Simulation summary

tetragonal Pb2SnSiAs4 [I-4, no. 82] was studied in DFT (PBEsol) (remark: doubtful: the gap is so narrow that the bands may be crossed or inverted), where its calculated electronic band gap equals 0.1 eV. tetragonal LiAgBa2Te2F2 [P-4m2, no. 115] was studied in DFT (PBEsol), where its calculated electronic band gap equals 2.0 eV. monoclinic KTiSe2 (potassium titanium selenide) [C2/c, no. 15] (on the lattice of RbTiSe2) was studied in PBEsol+DMFT, where its calculated electronic band gap equals 0.0 eV. Cu2RhF6 [R-3] was studied in rVV10, where its calculated electronic band gap equals 0.0 eV. Within optB86b-vdW, trigonal TiVSTe3 [P3m1, no. 156] (on the lattice of TiTaSTe3) is found to have a calculated electronic band gap of 0.0 eV. Within DFT (r2SCAN), triclinic LiCd2GaSe3S [P1, no. 1] is found to have a calculated electronic band gap of 1.5 eV. BaSn2O3 [C2/c] (at 0.5 GPa) was studied in hybrid DFT (HSE06), where its calculated electronic band gap equals 1.7 eV. When unstrained Ar (fcc, Fm-3m) is measured, the band gap is 14.15 eV. fcc Ar [Fm-3m] (+0.8% biaxial strain in the (111) plane) was studied in GLLB-SC, where its calculated electronic band gap equals 15.3 eV. Within PBE0, MgHgZnS3 [P3m1] is found to have a calculated electronic band gap of 2.5 eV. HfS [I41md] was studied in AM05 (remark: doubtful: the gap is so narrow that the bands may be crossed or inverted), where its calculated electronic band gap equals 0.0 eV. Within hybrid DFT (HSE06), HgZn5S5Se [P3m1] (-1.6% uniaxial strain along [0001]) is found to have a calculated electronic band gap of 2.1 eV. Within mBJ, tetragonal AgGa2PSe2 [I-4m2, no. 119] is found to have a calculated electronic band gap of 1.4 eV. HfZrSbP [P-6m2] (on the lattice of HfZrAsP) was studied in TM, where its calculated electronic band gap equals 0.0 eV. Sn4GeTe5 [I4/mmm] (+3% uniaxial strain along [001]) was studied in SCAN (remark: doubtful: the gap is so narrow that the bands may be crossed or inverted), where its calculated electronic band gap equals 0.1 eV. Within HSE03, monoclinic HfZr2S3Se3 [Cm, no. 8] is found to have a calculated electronic band gap of 1.2 eV. Within r2SCAN0, CO2 [Pnma] is found to have a calculated electronic band gap of 9.5 eV. Within sX-LDA, hexagonal MgAuAs (magnesium gold arsenide) [P63/mmc, no. 194] (on the lattice of MgAuP) is found to have a calculated electronic band gap of 0.0 eV. Within LC-ωPBE, Cd4OS3 [Pmn21] (+3% uniaxial strain along [100], other dimensions held) is found to have a calculated electronic band gap of 6.7 eV. GeSnO4 [C2] (at 7.5 GPa) was studied in DFT-LDA, where its calculated electronic band gap equals 1.4 eV. orthorhombic intermetallic IrNiAg2Al6 [Amm2, no. 38] was studied in HISS, where its calculated electronic band gap equals 0.0 eV. Pt6SiSb [P4/mmm] was studied in DFT (PBEsol), where its calculated electronic band gap equals 0.0 eV. Experiment gives unstrained TiO2 (brookite, Pbca) a band gap of 3.2 eV (approximate). Within WC, brookite TiO2 [Pbca] (+5.4% shear strain between [001] and [100]) is found to have a calculated electronic band gap of 2.3 eV. Within r2SCAN0, monoclinic C7H4BrNS [P21, no. 4] (at 4.5 GPa) is found to have a calculated electronic band gap of 3.8 eV. Measurements on LaNbO4 (C2/c) find an optical gap of 4.35 eV (from a fit that allows for excitons, at an unstated temperature, by diffuse reflectance, on a powder). tetragonal LaNbO4 (lanthanum niobium oxide) [I41/amd, no. 141] was studied in DD-r2SCANH, where its calculated electronic band gap equals 6.8 eV.